In5GaSe5S (P3m1), +3% uniaxial strain along [1-100]; PBE+D3(BJ); a-axis lattice constant: 4.056 angstrom; lattice constant c: 24.33 angstrom; ρ_calc: 5.227 g/cc; nearest-neighbor distance averaged over all atoms: 2.618 angstrom; shortest bond length from Se to its first coordination sphere: 2.543 angstrom; longest center-to-vertex distance in the Se coordination polyhedron: 2.666 angstrom
elpasolite Cs2NaYBr6 (Fm-3m); PBEsol (remark: without LO-TO splitting); ω_max(Γ): 201 cm⁻¹
Sc2CO (R-3m), +1.6% biaxial strain in the (0001) plane, other dimensions held; MACE-MPA-0 (machine-learned potential); strain energy per atom: 9.079 meV atom⁻¹; half-trace of the in-plane stress tensor (compression negative): 7.243 GPa
CrOBr, sheet, -3% biaxial strain in its plane; PBEsol; E_vac − E_VBM: 4.82 eV
Zn6SeTe5 (P3m1), -2% uniaxial strain along [1-100]; HSE06@PBE; computed energy gap: 1.47 eV
NbWMo2Se8 (Pmm2), +1.6% biaxial strain in the (010) plane; PBE+D3(BJ); longest center-to-vertex distance in the Mo coordination polyhedron: 2.546 angstrom; lattice strain Δd/d0 of the (010) planes: -0.616 %
ScAlGa2N4 (Pm); PBEsol; shortest bond length from Sc to its first coordination sphere: 2.022 angstrom; longest center-to-vertex distance in the Sc coordination polyhedron: 2.116 angstrom
potassium tetrachloropalladate(II) (P4/mmm); PBEsol (remark: without LO-TO splitting); ω_max(Γ): 336 cm⁻¹ [experimental value: highest zone-centre phonon = 332 cm⁻¹ (powder, far-infrared spectrum)]
Sn6C5Ge (R3); LDA (remark: doubtful: it includes the strain energy of another functional's geometry); formation energy from the elements: 0.79 eV/atom
alpha-tin monoxide, -1.5% biaxial strain in the (001) plane; LDA; density of electronic states g(E) within roughly 0.2 eV on either side of the Fermi level: 0.050 states/eV per atom; strain energy per atom: 4.439 meV atom⁻¹; half-trace of the in-plane stress tensor (compression negative): -2.801 GPa
YFe2Si2 (I4/mmm); vdW-DF-cx; volume per atom: 14.5 A^3/atom
TaSiC2 (R3m); PET-OMat-S (machine-learned potential); volume per atom: 12.4 A^3/atom
lithium niobate (P4/mbm); PBEsol; computed energy gap: 1.74 eV [experimental value: LiNbO3 (R3c): band gap = 4.0 eV (approximate)]
rutile zinc fluoride (P42/mnm), +3% uniaxial strain along [001], other dimensions held; PBE (remark: doubtful); hole effective mass mh* harmonically averaged over directions: 1.702 m₀
hexagonal diamond Si (P63/mmc); Tersoff (force field); lowest q = 0 optical phonon frequency ν_opt (minus sign if imaginary): 155.7 cm⁻¹
GaY3N4 (P-43m); PBEsol; Poisson's ratio νH in the Hill approximation: 0.385; polycrystalline longitudinal elastic wave velocity vl: 5.748 km s⁻¹; S-wave velocity of the polycrystalline material: 2.490 km s⁻¹; Debye characteristic temperature from elastic data: 331.7 K
Al4TeSeS2 (P3m1); PBE+D3(BJ); hole effective mass mh* harmonically averaged over directions: 0.300 m₀
MnRhAg2 (Fm-3m), at 3 GPa; r2SCAN; magnetization M: 1.18 μ_B/atom
lanthanum yttrium oxide (P3m1), -0.75% uniaxial strain along [0001]; PBE (remark: doubtful); hole effective mass mh* harmonically averaged over directions: 1.179 m₀
W3MoS8 (Imm2), +2% uniaxial strain along [100], other dimensions held; vdW-DF-cx; hole effective mass mh* harmonically averaged over directions: 0.618 m₀
AlBN2 (R3m), +2% biaxial strain in the (0001) plane; r2SCAN; computed energy gap: 3.80 eV
Cd3SSe2 (Imm2); PBEsol; formation energy from the elements: -0.58 eV/atom
ScAlZrO5 (Amm2), at 6 GPa; PBEsol; volume per atom: 11.8 A^3/atom
LiTi3O4 (Cmmm), at 10 GPa; r2SCAN; longest center-to-vertex distance in the O coordination polyhedron: 2.132 angstrom; (V − V0)/V0: -4.300 %
beta-Si3N4 (P63/m), started as P63; PET-OMAD-S (machine-learned potential); G_Hill: 107.5 GPa; Hill-averaged Young's modulus: 280.1 GPa; elastic constant C11: 395.0 GPa; elastic constant C12: 186.8 GPa; elastic constant C13: 116.7 GPa; elastic constant C33: 496.3 GPa [experimental value: shear modulus = 125 GPa (β, ceramic, isotropic polycrystal), Young's modulus = 310 GPa (ceramic, hot-pressed, >95% Si3N4), C11 = 433 GPa (β, single crystal), C12 = 195 GPa (single crystal, Brillouin scattering), C13 = 127 GPa (β, single crystal), C33 = 574 GPa (single crystal, Brillouin scattering)]
SrFe2SnO6 (P4/mmm), at 1.5 GPa; PBEsol; a-axis lattice constant: 3.770 angstrom; lattice constant c: 7.557 angstrom; ρ_calc: 6.402 g/cc; nearest-neighbor distance averaged over all atoms: 2.040 angstrom; mean bond length between the Sr site and its 12 nearest neighbours: 2.682 angstrom
Sn2ZrPtS4Se4, two-dimensional structure, +3% uniaxial strain in its plane, at right angles to a shortest lattice vector; PBEsol; strain energy per atom: 7.033 meV atom⁻¹; in-plane uniaxial stress (+ tensile, − compressive): 1.897 N/m
HfNbN2 (C2/m), +2.4% uniaxial strain along [100]; r2SCAN; density of electronic states g(E) within roughly 0.2 eV on either side of the Fermi level: 0.330 states/eV per atom
V2WMoS8 (P-6m2), +1.5% biaxial strain in the (0001) plane, other dimensions held; rev-vdW-DF2; computed energy gap: 0.00 eV
BaFe2ZrO6 (R3); PBE; max. atomic spin moment ms: 3.897 Bohr magnetons
Ga3PAs2 (P3m1), on the lattice of Al3PAs2; r2SCAN; hole effective mass mh* harmonically averaged over directions: 0.141 m₀
BaSb2 (P6/mmm); PBEsol; ρ_calc: 6.090 g/cc; nearest-neighbor distance averaged over all atoms: 3.215 angstrom; a-axis lattice constant: 5.117 angstrom; lattice constant c: 4.579 angstrom; mean bond length between the Sb site and its 3 nearest neighbours: 2.954 angstrom